crystal  space group  case  method  remark  volume [Å³/atom]  experiment
FeAlB2O6  R-3  -  HSE  not the ground state  8.4  -
CsKPdICl3  Pm  -  HISS  -  36.3  -
MoMnTa8  P-1  P = 7.5 GPa  r²SCAN  -  16.5  -
PtIr2Nb  P4/mmm  -  HISS  -  14.7  -
MoZrN  P4/nmm  uniaxial strain ∥ [110]: +0.5%  PET-OMat-S (machine-learned potential)  -  13.6  -
TiZrWN3  P-6  -  MS-B86bl  -  10.7  -
Al2ZnW  I-4m2  (001) in-plane biaxial strain of -1%  r²SCAN+rVV10  -  14.2  -
Al4NbSc  F-43m  -  GGA-PBEsol  -  16.5  -
InCuSiTe4  I-4  -  B3LYP  -  34.2  -
Ca2AsN3  Cmc21  -  r²SCAN  -  15.1  -
V2YLaO8  I-4m2  P = 12 GPa  r²SCAN+SOC  -  13.2  -
Ni2Mo5V  P-4m2  -  GGA-PBEsol  -  13.8  -
In2GaBSbP3  Pmm2  -  r²SCAN  -  22.3  -
InAg2BS4  I-4  -  r²SCAN  -  20.2  -
PtHfGe2  P4/nmm  -  LDA  -  16.4  -
EuLa3Po4  Pm-3m  -  GGA-PBEsol  doubtful  35.0  -
Sn3AlPd2  Pn-3m  -  GGA-PBEsol  -  20.9  -
InAu2Ca  I4/mmm  -  r²SCAN+D3(BJ)-ATM  -  21.0  -
Pd3Fe  I4/mmm  -  HISS  -  14.5  -
LiNa5Cl3Br3  P1  -  HSE  -  30.8  -
Sn8Mg  I4/mmm  -  LDA  -  25.3  -
cubic HgTe  F-43m  uniaxial strain ∥ [111]: +3%  rSCAN  -  36.2  unstrained HgTe (F-43m): volume = 33.85 Å³/atom (diffraction)
B1 TiC  -  uniaxial strain ∥ [111]: +2%  LDA  -  9.7  unstrained TiC (Fm-3m): volume = 10.13 Å³/atom (diffraction)
HgCa2Si  Fm-3m  -  r²SCAN  -  24.9  -